{"compound": "Ca3Al2TiSi3O13F2", "space_group": "P-1", "method": "r2SCAN meta-GGA", "average volume per atom [Å³ per atom]": 11.0}
{"compound": "BaSrPtAg", "space_group": "F-43m", "method": "r2SCAN meta-GGA", "average volume per atom [Å³ per atom]": 28.4}
{"compound": "YTiGe", "space_group": "I4/mmm", "method": "r2SCAN meta-GGA", "average volume per atom [Å³ per atom]": 21.2, "experiment": "volume = 20.85 Å³/atom (diffraction)"}
{"compound": "MnCoRhSi", "space_group": "F-43m", "method": "r2SCAN meta-GGA", "average volume per atom [Å³ per atom]": 12.2}
{"compound": "Sr2Zn4InGa3", "space_group": "P-4m2", "method": "r2SCAN meta-GGA", "average volume per atom [Å³ per atom]": 21.0}
{"compound": "Sr2CdZnO2Se2", "space_group": "P3m1", "method": "r2SCAN meta-GGA", "average volume per atom [Å³ per atom]": 21.9}
{"compound": "MgAg2Cd", "space_group": "Fm-3m", "method": "r2SCAN meta-GGA", "average volume per atom [Å³ per atom]": 18.3, "experiment": "volume = 18.29 Å³/atom (diffraction)"}
{"compound": "ZrCu2Zn20", "space_group": "Fd-3m", "method": "r2SCAN meta-GGA", "average volume per atom [Å³ per atom]": 14.3}
{"compound": "KInCl3", "space_group": "P-3", "method": "r2SCAN+rVV10", "average volume per atom [Å³ per atom]": 28.9}
{"compound": "Ca2CoAl4Ge2", "space_group": "I4/mmm", "method": "r2SCAN meta-GGA", "average volume per atom [Å³ per atom]": 18.8}
{"compound": "Cs3TiBr7", "space_group": "P4/mbm", "method": "r2SCAN+rVV10", "average volume per atom [Å³ per atom]": 36.7}
{"compound": "NbCuIn2", "space_group": "P4/mmm", "method": "r2SCAN meta-GGA", "average volume per atom [Å³ per atom]": 18.0}
{"compound": "K14Ba2O9", "space_group": "P-3", "method": "r2SCAN meta-GGA", "average volume per atom [Å³ per atom]": 23.1}
{"compound": "TiSe2", "space_group": "R-3m", "method": "r2SCAN+rVV10", "average volume per atom [Å³ per atom]": 22.7, "experiment": "TiSe2 (P-3m1): volume = 21.60 Å³/atom (diffraction)"}
{"compound": "SrCa3Mg4Si8O24", "space_group": "P2", "method": "r2SCAN meta-GGA", "average volume per atom [Å³ per atom]": 11.1}
{"compound": "GeNb3(PO4)6", "space_group": "R3", "method": "r2SCAN meta-GGA", "average volume per atom [Å³ per atom]": 13.7}